compound  space group  system  theory  remark  calculated band-gap energy [eV]  experimental value
GeSnO4  Cc  -  r2SCAN  -  3.3  -
SrZnO2  R-3m  +2% biaxial strain in the (10-10) plane  HSE06  -  3.8  SrZnO2 (Pnma): band gap = 3.95 eV (nanostructure, optical absorption edge)
NaCuC2  P4/mmm  -  DD-r2SCANH  -  2.6  -
Mn2FeAl  P4/mmm  on the lattice of Mn2FeGa  HSE06  doubtful: it relaxed to a cell whose proportions differ from the given one's by over 8%  0.0  -
ZrTiP2O  C2/m  -  r2SCAN  -  0.0  -
In3Ga2P2Sb3  C2  -1.6% biaxial strain in the (010) plane  GW (G0W0 from HSE06)  -  1.0  -
RhAs  P63/mmc  on the lattice of RhSb  r2SCAN  -  0.0  unstrained RhAs (B31, Pnma): band gap = 0 eV (a metal, no gap)
Mg4PtPdGe2  P-6m2  -  HSE06  -  0.0  -